When MgInSbTe (P4_2/m) is calculated with r2SCAN+rVV10, the average volume per atom is 36 A^3/atom.

When Sc4Co7Sb4 (P-43m) is calculated with r2SCAN, the average volume per atom is 16 A^3/atom.

We ran r2SCAN on Pd3SnGe2 (Pnma) and found that its average volume per atom is 17 A^3/atom.

We ran r2SCAN+rVV10 on Bi31MoAs16S32 (Pm) and found that its average volume per atom is 26 A^3/atom.

We ran r2SCAN+rVV10 on TiNb6Se13 (P63/m) and found that its average volume per atom is 22 A^3/atom.

When Mg8MoCd7Sn16As32 (P-4) is calculated with r2SCAN+rVV10, the average volume per atom is 28 A^3/atom.

We ran r2SCAN+rVV10 on Mg4As2O (Pnma) and found that its average volume per atom is 20 A^3/atom.

When thallium gallium telluride (I4/mcm) is calculated with r2SCAN+rVV10, the average volume per atom is 31 A^3/atom. In experiments on it, the volume is 30.48 Å³/atom (diffraction).

When BiSn13PTe13 (R3) is calculated with HSEsol, the average volume per atom is 31 A^3/atom.

We ran r2SCAN on BiTa3O9 (P-3m1) and found that its average volume per atom is 14 A^3/atom.

When CuMg30BSe32 (P-43m) is calculated with HSEsol, the average volume per atom is 25 A^3/atom.

When CsCd2AsTe (P4/mmm) is calculated with r2SCAN+rVV10, the average volume per atom is 32 A^3/atom.

We ran r2SCAN on Zr2Si3Sb (Cmcm) and found that its average volume per atom is 19 A^3/atom.

We ran r2SCAN+U on Li2FeAlO4 (P2/m) and found that its average volume per atom is 9 A^3/atom.

When Ac6AsS5 (C2/m) is calculated with r2SCAN, the average volume per atom is 29 A^3/atom.

We ran r2SCAN on LiScHf4Zr15O39 (P1) and found that its average volume per atom is 12 A^3/atom.